DFT results

compound  symmetry  system  method  remark  calculated band gap [eV]  experiment
monoclinic intermetallic TiV5  #12  (110) surface plane, 14.5 Å thick  HSEsol  -  0.00  -
silicon  -  -  HISS  -  1.43  band gap = 1.1 eV (diamond cubic)
cubic ordered Ta0.5Nb0.5W  #225  -  LDA  -  0.00  -
monoclinic ordered Cd0.125Hg0.375Mg0.5S0.25Se0.75  #8  -  HSE06  -  1.19  -
hexagonal intermetallic CaAgBi  #186  (10-10) surface plane, 12.5 Å thick  LDA  doubtful: so small a gap may close between the k-points  0.02  -
PtSbSe  P213  (001) surface, 6.3 Å film  SOGGA  -  0.00  -
tetragonal intermetallic LaZn3Al  #107  (100) surface plane, 4.3 Å thick  r²SCAN  -  0.00  -
Na4CdAs2  R-3m  (11-20) surface, 7.7 Å film  HSE06  -  0.78  -
orthorhombic MgCdZn4O6 (magnesium cadmium zinc oxide)  #65  -  TPSS  doubtful: the gap is so narrow that the bands may be crossed or inverted  0.09  -
tetragonal intermetallic Ta5W4Ru  #123  (110) surface plane, 6.8 Å thick  HSE06  -  0.00  -
CaTi2WO8  C2/m  (100) surface, 3.5 Å film  HISS  -  2.49  -
Zr2NbIn  P4/mmm  (110) surface, 12.4 Å film  r2SCAN+D3(BJ)  -  0.00  -
hexagonal YAuSi (yttrium gold silicide)  #187  (11-20) surface plane, 4.3 Å thick  HSE06  -  0.00  -
monoclinic Ca3Al2Ge4 (calcium aluminum germanide)  #12  -  HSE06  -  0.00  -
orthorhombic KRb2OCl  #63  (110) surface plane, 7.9 Å thick  HSE12s  -  1.69  -
tetragonal Cs2MgBr4 (cesium magnesium bromide)  #139  (100) surface plane, 10.7 Å thick  HSE06  -  4.49  -
monoclinic ordered SrNiSn0.5Si1.25Ge0.25  #8  -  PBEsol  -  0.00  -
orthorhombic molybdenum disilicide  #62  (001) surface plane, 16.7 Å thick  BLYP  -  0.00  -
orthorhombic SrAu2SnS4 (strontium gold tin sulfide)  #23  -  HSE06  -  2.14  -
monoclinic ordered InCl0.6I0.4  #12  (010) surface plane, 9.5 Å thick  HSE06  -  2.90  -
Sc4SnGeN  Cmcm  -  r2SCAN+D3(BJ)  -  0.00  -
monoclinic K2SnBr4 (potassium tin bromide)  #12  (100) surface plane, 12.4 Å thick  GW (G0W0@r2SCAN)  -  5.04  -
Re3Ru  Imm2  (100) surface, 4.1 Å film  r²SCAN  -  0.00  -
monoclinic AgCuSnTe3 (silver copper tin telluride)  #11  (010) surface plane, 4.3 Å thick  HSE06  -  0.42  -